Simulation summary

HISS predicts that the (1 1 0) surface of Ga<sub>2</sub>Si<sub>2</sub>O<sub>7</sub> (C2/m) (d<sub>slab</sub> = 14.5 Å) has a computed band gap of 6.15 eV.
HISS+SOC predicts that CdPb<sub>5</sub>S<sub>6</sub> (C2/m) has a computed band gap of 1.04 eV.
HSE06 hybrid DFT predicts that a sheet of GeBi2S4 (R-3m) (1 layer) has a computed band gap of 1.44 eV.
HISS predicts that AlIrTaLi (F-43m) has a computed band gap of 1.35 eV.
HISS gives the (1 1 0) surface of Pd<sub>4</sub>PtFe<sub>5</sub> (P4/mmm) (d<sub>slab</sub> = 7.6 Å) a computed band gap of 0.00 eV.
HSE06 hybrid DFT gives the (0 0 1) surface of copper(II) molybdate-III (d<sub>slab</sub> = 5.8 Å) (remark: not the ground state) a computed band gap of 2.72 eV.
HSE06+D3 predicts that a 2D sheet of 1T-calcium iodide (layer count 4) has a computed band gap of 4.85 eV. Experimentally, bulk CaI2 (P-3m1) has a band gap of 6.0 eV.
mTASK gives half-Heusler ZrIrAs (F-43m) a computed band gap of 0.90 eV.
HSE12s predicts that the (11-20) surface of AlAgY (P-6m2) (d<sub>slab</sub> = 9.1 Å) has a computed band gap of 0.00 eV.
HSE12s gives the (1 0 0) surface of Ru<sub>2</sub>LaGe<sub>2</sub> (I4/mmm) (d<sub>slab</sub> = 6.4 Å) a computed band gap of 0.00 eV.
HSE06 hybrid DFT gives the (010) surface of AgZnGaS3 (Cm) (3.8 Å film) a computed band gap of 3.33 eV.
r2SCAN meta-GGA predicts that the (0 0 1) surface of Bi<sub>4</sub>Y<sub>5</sub>S (I4/m) (d<sub>slab</sub> = 12.3 Å) has a computed band gap of 0.00 eV.
HSE06 hybrid DFT predicts that the (1 1 0) surface of CuNi<sub>4</sub>Pt<sub>5</sub> (P4/mmm) (d<sub>slab</sub> = 3.8 Å) has a computed band gap of 0.00 eV.
HSE06 hybrid DFT predicts that the (0 0 1) surface of Ba<sub>2</sub>Si (dibarium silicide) (Pnma) (d<sub>slab</sub> = 5.0 Å) (remark: doubtful: the gap is so narrow that the bands may be crossed or inverted) has a computed band gap of 0.14 eV.
HSE06 hybrid DFT predicts that the (1 0 0) surface of ZnHg<sub>2</sub>Cd<sub>2</sub>S<sub>5</sub> (I-4m2) (d<sub>slab</sub> = 8.1 Å) has a computed band gap of 2.09 eV.
DFT (PBEsol) gives In2PN (Pmc21) a computed band gap of 0.00 eV.
HSE06 hybrid DFT predicts that the (1 1 0) surface of MoW<sub>2</sub>Nb<sub>2</sub> (Fmm2) (d<sub>slab</sub> = 5.2 Å) has a computed band gap of 0.00 eV.
vdW-DF2 gives the (1 0 0) surface of GaCu<sub>2</sub>Ca<sub>2</sub> (C2/c) (d<sub>slab</sub> = 13.7 Å) a computed band gap of 0.00 eV.
HISS gives the (11-20) surface of Li4SrAs2 (R-3m) (6.6 Å film) a computed band gap of 1.29 eV.
HSE06 hybrid DFT predicts that the (10-10) surface of MnCr<sub>2</sub> (P-3m1) (d<sub>slab</sub> = 10.2 Å) has a computed band gap of 0.00 eV.
r2SCAN meta-GGA predicts that the (1 0 0) surface of Ga<sub>5</sub>Co<sub>2</sub>Sr (Immm) (d<sub>slab</sub> = 9.9 Å) has a computed band gap of 0.00 eV.
DFT (PBEsol) predicts that CrV<sub>3</sub> (Immm) has a computed band gap of 0.00 eV.
DFT-LDA predicts that a (100) thin film of Al<sub>2</sub>Ni (thickness ≈ 8 Å, indexed as {100} in the underlying tetragonal cell, Ga substituted for the outermost Al) has a computed band gap of 0.00 eV.
r2SCAN meta-GGA predicts that the (1 0 0) surface of NiCs<sub>2</sub>Cl<sub>5</sub> (I4mm) (d<sub>slab</sub> = 7.2 Å) has a computed band gap of 1.00 eV.
HSE06 hybrid DFT gives the (1 0 0) surface of Ca<sub>2</sub>Pb (dicalcium plumbide) (Pnma) (d<sub>slab</sub> = 14.7 Å) a computed band gap of 0.52 eV. Experimentally, bulk Ca2Pb (Pnma) has a band gap of 0.46 eV (temperature dependence of resistivity).
SG4 predicts that Ag2PbBr4 (C2/m) has a computed band gap of 2.32 eV.
DD-r2SCANH gives SnSrCs<sub>2</sub>GeSe<sub>4</sub> (Cm) a computed band gap of 1.71 eV.
HSE06 hybrid DFT predicts that RuZrHf<sub>5</sub>S (P1) has a computed band gap of 0.00 eV.
HSE06 hybrid DFT predicts that the (10-11) surface of CoIr (P-3m1) (d<sub>slab</sub> = 8.8 Å) has a computed band gap of 0.00 eV.
N12 predicts that TaNbC2 (R3m) has a computed band gap of 0.00 eV.
HSE06 hybrid DFT predicts that Bi2OS2 (Cmc21) has a computed band gap of 2.07 eV. In the lab, Bi2OS2 (tetragonal layered, CeOBiS2 type, P4/nmm) shows a band gap of 0.99 eV (powder, diffuse reflectance).
HSE03 predicts that the (1 0 0) surface of W<sub>4</sub>Nb (C2/m) (d<sub>slab</sub> = 6.5 Å) has a computed band gap of 0.00 eV.